Measurements on H4O4Zr (phase not stated) find an optical gap of 2.75 eV (indirect, outer layer of anodic film on Zr, photocurrent spectroscopy). Within r2SCAN+D4, H₄O₄Zr (Cmmm, #65) is found to have a theoretical band gap of 2.59 eV.
Within DFT-r2SCAN, AlGd₂Mg₃ (R3̄m, #166) is found to have a magnetic moment of 0.00 μB per atom.
Within r2SCAN+U, CaF₆Sn (Fm3̄m, #225) is found to have a density of 3.03 g/cm³ and an energy above competing phases of -88 meV/atom.
Within DFT-PBE, orthorhombic FeMnP is found to have a density of 6.98 g/cm³, an energy above competing phases of -27 meV/atom, a cohesive energy of 4.66 eV/atom and a states at Fermi level of 0.87 per eV per atom.
Within r2SCAN+U, KMnCrF6 (F-43m) is found to have a magnetic moment of 0.89 μB per atom.
In the lab, AlPS4 (P222) shows a volume of 23.99 Å³/atom (diffraction). Within DFT-r2SCAN, AlPS4 (P-42c) is found to have a volume of 25.6 Å³ per atom.
Within r2SCAN+U fit to orders, Monte Carlo, CoF₆KNi (P4₂/mmc, #131) is found to have a Néel temperature by the fit to orders of 369 K.
Within r2SCAN+rVV10, Cs2TiS3 (Cmcm) is found to have a theoretical gap's slope with the logarithm of the volume of 1.71 eV, a gap's slope with pressure of -58.7 meV per GPa and a theoretical least direct gap's slope with the logarithm of the volume of 1.72 eV.
B₂H₇Li (Cc, #9) was studied in DFT-PBE, where its formation energy equals -0.20 eV per atom.
Within DFT-PBE, Mn₂NiPd (I4/mmm, #139) is found to have a formation energy of -0.18 eV per atom.
Within DFT-r2SCAN, FeRe₃Zr₂ (P6₃/mmc, #194) is found to have a largest atomic moment of 2.75 μB, a magnetisation of 0.00 T, a size of the spin polarisation at Fermi level of 0.0 % and a lead of parallel spins over the best other order of -68.3 meV per magnetic atom.
Within r2SCAN+U, Ca₂FeO₆Sb (P2₁/c, #14) is found to have a theoretical least direct gap of 2.55 eV.